First-principles data

A sheet of Sb2SSeI2 was studied in PBEsol+D3(BJ), where its calculated energy gap equals 1.66 eV.

Within optB88-vdW, trigonal ReMoS3Se (space group No. 156) is found to have a calculated energy gap of 0.00 eV.

Within B3LYP, tetragonal niobium arsenide (space group No. 109) (+3.6% axial strain in the [001] direction) is found to have a calculated energy gap of 0.00 eV. In experiments on unstrained NbAs (I41md), the band gap is 0 eV (a metal, no gap).

Within PBE, β-silicon nitride (starting from the P63 structure) is found to have a calculated energy gap of 4.32 eV. Experimentally, Si3N4 (amorphous) has a band gap of 5.0 eV (stoichiometric).

Within r²SCAN, cubic CaHg3 (space group No. 221) is found to have a calculated energy gap of 0.00 eV. Experiment gives CaHg3 (hP8 (Ni3Sn type), P63/mmc) a band gap of 0 eV (a metal, no gap).

Within HSE06@PBE, orthorhombic BAl2P2As (space group No. 44) is found to have a calculated energy gap of 1.37 eV.

Within HSE06@PBE, an isolated sheet of ordered MoS1.5Se0.5 is found to have a calculated energy gap of 2.08 eV.

hafnium indium carbide MAX phase (biaxial ε_∥ = +4.5%, (0001) plane) was studied in PBE, where its calculated energy gap equals 0.00 eV. As measured, unstrained Hf2InC (211 MAX phase, P63/mmc) has a band gap of 0 eV (a metal, no gap).

tetragonal BaAl4 (space group No. 139) was studied in PBE+D3(BJ), where its calculated energy gap equals 0.00 eV.

Within PBE, orthorhombic Pt3In3Sn2 (space group No. 25) ((100) biaxial strain, ε_∥ = +1%, ε_⊥ = 0) is found to have a calculated energy gap of 0.00 eV.

Within PBE, rhombohedral Li2TiWO6 (space group No. 146) (keeping the Li2HfWO6 lattice) is found to have a calculated energy gap of 3.03 eV.

monoclinic ordered Sc0.5In0.5N (space group No. 12) (-1.2% axial strain in the [001] direction) was studied in PBE, where its calculated energy gap equals 1.42 eV.

Within r²SCAN, tetragonal BaSr2Ti3O9 (space group No. 123) is found to have a calculated energy gap of 2.22 eV.

Within LDA, cubic titanium disulfide (space group No. 227) (at 2 gigapascals) is found to have a calculated energy gap of 0.00 eV. In experiments on TiS2 (1T, P-3m1) at ambient pressure, the band gap is 0.17 eV.

Within PBEsol0, tetragonal In5GaAs6 (space group No. 115) (at 0.5 gigapascals) is found to have a calculated energy gap of 1.11 eV.

orthorhombic MgNi2P (space group No. 62) was studied in revPBE, where its calculated energy gap equals 0.00 eV.

Within PBEsol, tetragonal CaPbZr2O6 (space group No. 123) is found to have a calculated energy gap of 2.77 eV.

orthorhombic TiPdSi2 (space group No. 26) (biaxial ε_∥ = +1%, (010) plane) was studied in PBE, where its calculated energy gap equals 0.00 eV.

Within PBE, diamond (carbon) (uniaxially strained by +4.5% along [001], zero transverse strain) is found to have a calculated energy gap of 3.48 eV. Experiment gives unstrained C (diamond, Fd-3m) a band gap of 5.5 eV.

trigonal LiMnOS (space group No. 156) was studied in r²SCAN, where its calculated energy gap equals 0.00 eV.

An isolated sheet of gallium(II) sulfide (keeping the GaSe lattice) was studied in HSE03, where its calculated energy gap equals 2.00 eV.

Within r²SCANh, tetragonal lead metastannate (space group No. 87) (biaxial ε_∥ = -3%, (001) plane) is found to have a calculated energy gap of 2.56 eV. When unstrained PbSnO3 (Fd-3m) is measured, the band gap is 2.8 eV (powder, UV-vis diffuse reflectance).

monoclinic ordered Sn0.5Si0.5O2 (space group No. 3) was studied in HSE06@PBE, where its calculated energy gap equals 4.05 eV.

PbGe4Si7 (space group Cm) was studied in GFN1-xTB (tight binding), where its calculated energy gap equals 0.00 eV.